Computed values

| Crystal | Symmetry | Case | Functional | Remark | Result | experimental value |
|---|---|---|---|---|---|---|
| ordered GaTe₀.₂₅Se₀.₇₅ | P3m1, #156 | pressure: 4 GPa | PBEsol+D3(BJ) | - | conduction-band effective mass 0.28 m0 | - |
| ordered LuTa₀.₅Nb₀.₅O₄ | P2, #3 | - | r2SCAN | - | unit cell dimension a 5.065 Å; lattice parameter b 5.384 Å; lattice constant c 5.254 Å; D_calc 8.758 g/cc; mean nearest-neighbour (NN) spacing 1.967 Å; cell angle beta (conventional cell) 95.88 deg | - |
| HfZr2SiO8 | R-3m | - | MACE-MPA-0 (machine-learned potential) | without LO-TO splitting | highest phonon wavenumber at q = 0 (without LO–TO splitting) 835 cm-1 | - |
| magnesium metagermanate (MgGeO₃) | R-3, #148 | same cell size and shape as MgSiO₃ | LDA | - | static dielectric constant ε_0 8 | unstrained MgGeO3 (Pbca): static permittivity 6.8 (polycrystal, microwave dielectric measurement) |
| Hf2CN | P4/mmm | -1.6% biaxial strain in the (001) plane | PBEsol | - | unit cell dimension a 3.165 Å; lattice constant c 4.574 Å; D_calc 13.88 g/cc; mean nearest-neighbour (NN) spacing 2.238 Å; smallest first-neighbour distance of nitrogen 2.238 Å; distance from N to its farthest first-shell neighbor 2.287 Å | - |
| SnO2 | P6222 | - | PET-OMat-S+D3(BJ) (machine-learned potential) | - | cell volume per atom 23 Å³/atom | SnO2 (P42/mnm): volume 11.92 Å³/atom (diffraction) |
| SrSn₂As₂ | R-3m, #166 | +1.6% biaxial (0001) strain at constant perpendicular cell length | MACE-MPA-0 (machine-learned potential) | - | softest optical mode frequency at q = 0 (negative if unstable) 51.58 cm-1 | - |
| AlB₃N₄ | P-6m2, #187 | - | rev-vdW-DF2 | - | unit cell dimension a 2.710 Å; lattice constant c 13.50 Å; D_calc 2.233 g/cc; mean nearest-neighbour (NN) spacing 1.565 Å | - |
| TiC | P63/mmc | - | revPBE | - | DOS within ~0.2 eV of E_F 0.129 states/eV per atom | - |
| BiAlO₃ | R3m, #160 | pressure: 2.5 GPa | PBEsol | - | cell volume per atom 11 Å³/atom | - |
| elpasolite cesium sodium yttrium chloride | - | - | optB88-vdW | doubtful | harmonic mean of the directional hole effective masses 1.738 m0 | - |
| α-caesium lead iodide | - | - | PET-OMat-S (machine-learned potential) | - | v_L (polycrystal) 2.276 km s⁻¹; isotropic aggregate V_S 1.191 km s⁻¹; Debye temperature (elastic) 106.1 K | - |
| ordered Sn₀.₅Ge₀.₂₅Si₀.₂₅O₂ | Cmmm, #65 | +1.5% [010] uniaxial strain | rigid-ion Morse (force field) | - | cell volume per atom 10 Å³/atom | - |
| Ba₃In₂O₃Se₃ | Imm2, #44 | same cell size and shape as Ba₃In₂O₃S₃ | PBEsol | - | computed lowest direct band-gap energy E_dir 0.598 eV | - |
| BaAg₂ZrTe₄ | Cmm2, #35 | pressure: 1 GPa | PBE | - | cell volume per atom 34 Å³/atom | - |
| YScAl₂N₄ | P4/mmm, #123 | - | r2SCAN | - | conduction-band effective mass 0.34 m0 | - |
| nickel dichloride (NiCl₂) | - | ultrathin sheet, isotropic in-plane strain of +2.4% | PBE | - | max. atomic spin moment m_s 1.468 μ_B; E_strained − E_unstrained 7.882 meV per atom; mean in-plane 2D stress (positive = tensile) 1.421 N/m | - |
| Cu₂NF | P-4m2, #115 | - | PBEsol+D3 | - | computed bandgap energy 0.0 eV | - |
| GeZr₂O₆ | P-3m1, #164 | - | MACE-MPA-0 (machine-learned potential) | - | compression modulus 218 GPa | - |
| MoSeTe | P-6m2, #187 | - | r2SCAN+rVV10 | - | conduction-band effective mass 0.69 m0 | - |
| MgMnZn₈O₁₀ | P3m1, #156 | - | r2SCAN | - | max. atomic spin moment m_s 4.450 μ_B | - |
| boron nitride (BN) | P-6m2, #187 | - | LDA | - | ΔH_f -1.6 eV/atom | BN (phase not stated): formation enthalpy -1.318 eV/atom (298 K) |
| BeF2 | P6222 | - | PBE | - | ΔH_f -3.3 eV/atom | BeF2 (phase not stated): formation enthalpy -1027 kJ/mol (298 K) |
| KY2CuS4 | Cmcm | - | PBE | - | computed lowest direct band-gap energy E_dir 1.060 eV | - |